Calculated properties

Task: estimate the r2SCAN+rVV10 result for RbTlSe (space group F-43m).
Answer: atomic volume 38.4 Å³/atom

Q: What does r2SCAN meta-GGA give for Mn2NiRh (space group P4/mmm)?
A: The atomic volume is 13.3 Å³/atom.

Q: What does r2SCAN meta-GGA give for AgAuF6 (space group R-3m)?
A: The atomic volume is 13.2 Å³/atom.

Task: estimate the r2SCAN meta-GGA result for UB4 (uranium tetraboride) (space group #127).
Answer: atomic volume 10.1 Å³/atom
Measurements on it find a volume of 9.97 Å³/atom (diffraction).

Q: What does r2SCAN+rVV10 give for MgPdBr6 (space group #5)?
A: The atomic volume is 27.6 Å³/atom.

Task: estimate the r2SCAN+rVV10 result for HgSe (mercuric selenide) (space group #148).
Answer: atomic volume 32.8 Å³/atom
In the lab, HgSe (F-43m) shows a volume of 27.98 Å³/atom (diffraction).

Q: What does r2SCAN+rVV10 give for TiCCl5F3 (space group #2)?
A: The atomic volume is 20.3 Å³/atom.

Q: What does r2SCAN+U give for Li2V3O5 (space group #12)?
A: The atomic volume is 8.9 Å³/atom.

Q: What does r2SCAN meta-GGA give for Zr2Mn3Fe (space group #194)?
A: The atomic volume is 16.1 Å³/atom.

Task: estimate the r2SCAN+U result for Na2FeF6 (space group P-31m).
Answer: atomic volume 12.6 Å³/atom

Task: estimate the r2SCAN meta-GGA result for ZrTi4Zn2 (space group #139).
Answer: atomic volume 17.2 Å³/atom

Q: What does HSE06 hybrid DFT give for B2O3 (boric oxide) (space group #155)?
A: The atomic volume is 15.2 Å³/atom.
In the lab, B2O3 (P3121) shows a volume of 9.05 Å³/atom (diffraction).

Q: What does r2SCAN meta-GGA give for Li3Ba2NbN4 (space group #15)?
A: The atomic volume is 15.4 Å³/atom.

Task: estimate the GGA-PBE result for Nb5Si3C (space group #193).
Answer: atomic volume 14.8 Å³/atom

Task: estimate the vdW-DF-cx result for ordered TaTe0.5Se1.5 (space group #186).
Answer: atomic volume 22.4 Å³/atom

Q: What does HSE06 hybrid DFT give for Li2PdCl4 (space group #64)?
A: The atomic volume is 20.7 Å³/atom.

Task: estimate the r2SCAN meta-GGA result for Sr2CuGa2O7 (space group #113).
Answer: atomic volume 14.6 Å³/atom

Q: What does r2SCAN meta-GGA give for CsCl-type MgRh (space group Pm-3m)?
A: The atomic volume is 14.8 Å³/atom.
Measurements on it find a volume of 14.88 Å³/atom (diffraction).

Q: What does r2SCAN+rVV10 give for Ba2VSeS4 (space group C2/m)?
A: The atomic volume is 27.2 Å³/atom.

Task: estimate the GGA-PBE result for MoF3 (space group Pm-3m).
Answer: atomic volume 17.2 Å³/atom
Experimentally, MoF3 (Pm-3m) has a volume of 14.81 Å³/atom (diffraction).

Task: estimate the GGA-PBE result for RbMgAs (space group #129).
Answer: atomic volume 29.5 Å³/atom

Q: What does r2SCAN meta-GGA give for LiFe2Ga (space group I4/mmm)?
A: The atomic volume is 12.3 Å³/atom.

Task: estimate the r2SCAN meta-GGA result for Rb2AuAlAs2 (space group #84).
Answer: atomic volume 30.6 Å³/atom

Q: What does r2SCAN+rVV10 give for Cs2PbCdTe4 (space group #121)?
A: The atomic volume is 39.2 Å³/atom.